Calculated properties

Within LDA, trigonal Mg$_{2}$Pd$_{3}$Ga (space group P$\bar{3}$m1, #164) is found to have an electronic density of states near the Fermi level (within about 0.2 eV) of 0.376 states/eV per atom.

Within HSE, cubic ScPtPdIn (space group F$\bar{4}$3m, #216) ((111)-plane biaxial strain: -2.4%) is found to have an electronic density of states near the Fermi level (within about 0.2 eV) of 0.371 states/eV per atom, an avg. Fermi velocity v$_{F}$ of 8.407 10⁵ m/s, a strain energy E$_{s}$ of 17.20 meV/atom and an avg. in-plane stress (+ = tension) of -6.722 GPa.

Within PET-OMat-S (machine-learned potential), trigonal Ca$_{3}$YAl$_{8}$ (space group P3m1, #156) is found to have an arithmetic mean of the Voigt and Reuss shear moduli of 45.90 GPa, a Hill Young's modulus E$_{H}$ of 109.8 GPa, a second-order elastic constant C$_{11}$ of 125.9 GPa, a second-order elastic constant C$_{12}$ of 29.04 GPa, a second-order elastic constant C$_{13}$ of 28.56 GPa and a second-order elastic constant C$_{33}$ of 117.5 GPa.

Within r²SCAN, monoclinic Rh$_{3}$PtGa$_{2}$ (space group P2/m, #10) ((001)-plane biaxial strain: +1%) is found to have a largest Pt–ligand distance in the first coordination shell of 2.880 Å and a lattice strain perpendicular to the (001) planes of -0.830 %.

Within HSE, La2CuAsS5 (space group Ima2) is found to have a calculated band gap of 2.36 eV.

Within HSE06+D3(BJ), rhombohedral AlZn$_{3}$GaSe$_{6}$ (space group R3m, #160) (keeping the ScZn$_{3}$GaSe$_{6}$ lattice) is found to have a calculated band gap of 0.32 eV.

cubic CaF$_{2}$ was studied in HSE, where its atomic volume equals 13.7 Å^3/atom. As measured, CaF2 (Fm-3m) has a volume of 13.59 Å³/atom (diffraction).

Within r2SCAN+rVV10, rhombohedral Zr$_{3}$Co$_{4}$Zn (space group R$\bar{3}$m, #166) is found to have a ΔE$_{f}$ of -0.28 eV per atom.

Within r²SCAN, monoclinic CaPb$_{4}$Se$_{3}$S$_{2}$ (space group Cm, #8) is found to have a mean clamped-ion dielectric constant of 12.18 and a static refractive index n(0) averaged over directions of 3.490.

orthorhombic VTaP$_{2}$ (space group Imm2, #44) (keeping the VMoP$_{2}$ lattice) was studied in r²SCAN, where its calculated band gap equals 0.00 eV.

monoclinic Li$_{2}$ZnSnSe$_{2}$Te$_{2}$ (space group C2, #5) was studied in PET-OMat-S (machine-learned potential), where its arithmetic mean of the Voigt and Reuss shear moduli equals 14.50 GPa, its Hill Young's modulus E$_{H}$ equals 37.53 GPa, its polycrystalline Poisson's ratio ν (Hill average) equals 0.294, its polycrystalline P-wave velocity equals 3.330 km/s, its transverse sound velocity v$_{t}$ of the polycrystalline aggregate equals 1.800 km/s and its θ$_{D}$ from elastic constants equals 196.2 K.

Within HSE, La2CuBiS5 (space group Ima2) is found to have a lowest optical-branch frequency at the BZ center (negative for an imaginary mode) of -51.74 cm⁻¹.